Computed values

GGA-PBE predicts that GaAlSb2 in R3m has a volume of 30.2 Å³ per atom.
Experiment gives Re (P63/mmc) a volume of 14.71 Å³/atom (diffraction). PET-OMAD-S (machine-learned potential) predicts that hcp rhenium in P63/mmc has a volume of 14.6 Å³ per atom.
Experiment gives unstrained GaPO4 (P3121) a band gap of 7.1 eV. r²SCANh gives α-GaPO4 in P3121 (+3% shear strain between [1-100] and [0001]) a theoretical smallest direct gap of 6.147 eV.
r²SCAN gives HfZrSi2O8 in Amm2 a hole mass (harmonic mean over directions) of 1.490 m_e.
LDA predicts that Li2TaNbSe6 in R3 (remark: doubtful: it includes the strain energy of another functional's geometry) has a formation energy of -0.74 eV per atom.
r²SCAN gives Sr2TiPbO6 in P4/mmm (remark: doubtful) a hole mass (harmonic mean over directions) of 0.530 m_e.
GGA-PBE gives CdSn2O3 in C2/m a volume of 18.7 Å³ per atom.
LDA predicts that SrSnPb2 in P4/mmm has a theoretical band gap of 0.00 eV.